NbMoCdC (P-3m1)
functional: MS0
N(E) within ~0.2 eV of EF: 0.558 states/eV per atom

Ti5Mo6Cu (Immm)
functional: MACE-MPA-0 (machine-learned potential)
remark: without LO-TO splitting
highest-frequency Γ mode without LO–TO splitting: 219 cm⁻¹

Al5As4Sb (Imm2), +1.2% biaxial strain parallel to (001)
functional: r²SCAN
E(ε) − E(0): 2.370 meV per atom
mean biaxial stress (tension positive): 1.298 GPa

Sr2SO (Pmma)
functional: LDA
theoretical bandgap: 1.18 eV

AcCuF6 (R-3m)
functional: mBJ
remark: not the ground state
theoretical bandgap: 3.33 eV

CoPt3 (Cmmm)
functional: LDA+SOC
N(E) within ~0.2 eV of EF: 1.334 states/eV per atom
highest spin magnetic moment among all atomic sites: 1.865 μ_B
largest absolute orbital contribution to an atom's magnetic moment: 0.060 μ_B
experimental value: CoPt3 (L1_2 ordered, Pm-3m): ordered moment = 1.64 μB (for Co, bulk, chemically ordered, polarized neutron scattering)

Ta4Au (Fmmm)
functional: OFR2
theoretical bandgap: 0.00 eV

CrBiS2 (R-3m)
functional: PBEsol
volume per atom: 21.0 Å3/atom

Sr3Mg2Ag2As4 (P-3m1)
functional: PET-OMat-S+D3(BJ) (machine-learned potential)
E_form: -0.86 eV/atom

MnGeN2 (P63/mmc)
functional: HSE06
polycrystalline shear wave velocity: 4.832 km s⁻¹
elastic-constant Debye temperature TD: 723.1 K

CuHg2GaTe4 (I-4)
functional: MACE-MPA-0 (machine-learned potential)
bulk modulus K: 38 GPa

Mg4CdHgSn2Se8 (Pm)
functional: PET-MAD-S 1.6 (machine-learned potential)
Hill shear modulus: 12.58 GPa
Hill-averaged Young's modulus: 34.26 GPa
Poisson's ratio from the Hill-averaged bulk and shear moduli: 0.362
longitudinal sound velocity vl (polycrystalline): 3.514 km s⁻¹
polycrystalline shear wave velocity: 1.634 km s⁻¹
elastic-constant Debye temperature TD: 180.0 K

GaInO3 (P2/m)
functional: PBEsol
conduction-band effective mass: 0.23 mₑ

CuBiO2 (Immm)
functional: r²SCAN
theoretical bandgap: 0.85 eV

MgHg3STe3 (R3m)
functional: LDA
volume per atom: 31.5 Å3/atom

SnPb8Si3 (P3m1)
functional: LDA
remark: doubtful: it includes the strain energy of another functional's geometry
E_form: 0.41 eV/atom

NbSn2SSe5 (P3m1)
functional: SCAN+rVV10
N(E) within ~0.2 eV of EF: 0.279 states/eV per atom

OsIn3 (P42/mnm)
functional: HSE06
E_form: -0.11 eV/atom

BaCu2TiS4 (I222), at 1.5 GPa
functional: HSE06
conduction-band effective mass: 0.94 mₑ

V3Mn2Al (P4/mmm)
functional: SOGGA
remark: doubtful: it includes the strain energy of another functional's geometry
E_form: -0.23 eV/atom

Al6As5Sb (Pm)
functional: CAM-B3LYP
theoretical bandgap: 4.35 eV

LiGeP (P63mc)
functional: r²SCAN
calculated density: 3.277 g/cm3
mean nearest-neighbor separation: 2.506 Å
lattice constant a: 3.579 Å
mean distance between the lithium site and the 6 closest atoms: 2.827 Å

ScCuZnAl (F-43m)
functional: r²SCAN+rVV10
volume per atom: 15.1 Å3/atom

MgTa2O6 (Cmmm)
functional: HSE06
theoretical bandgap: 4.02 eV
experimental value: MgTa2O6 (P42/mnm): optical gap = 4.28 eV (at an unstated temperature, from the absorption edge in transmission, on a single crystal)

TaNb5C6 (R32), -0.5% biaxial strain parallel to (0001)
functional: PBEsol
N(E) within ~0.4 eV of EF: 0.420 states/eV per atom
E(ε) − E(0): 1.218 meV per atom
mean biaxial stress (tension positive): -2.909 GPa

SrPdSb3 (I4mm)
functional: HSE06
E_form: -0.59 eV/atom

beta-Nb2C (P-31m), -2% uniaxial strain along [11-20]
functional: r²SCAN
N(E) within ~0.2 eV of EF: 0.409 states/eV per atom
E(ε) − E(0): 5.790 meV per atom
applied uniaxial stress (σ > 0 for tension): -6.372 GPa

Ti3Cu5Al2 (P4/mmm)
functional: PBEsol
volume per atom: 13.4 Å3/atom

TaCo2 (I4/mmm)
functional: LAK
remark: doubtful: it includes the strain energy of another functional's geometry
E_form: -0.09 eV/atom

O3-NaCoO2 (R-3m), +1% uniaxial deformation along [1-100]
functional: GLLB-SC
remark: doubtful
conduction-band effective mass: 1.43 mₑ

YPtAu4 (F-43m)
functional: WC
N(E) within ~0.2 eV of EF: 0.540 states/eV per atom

Ir4SiGe (Pmn21)
functional: r²SCAN+SOC
theoretical bandgap: 0.00 eV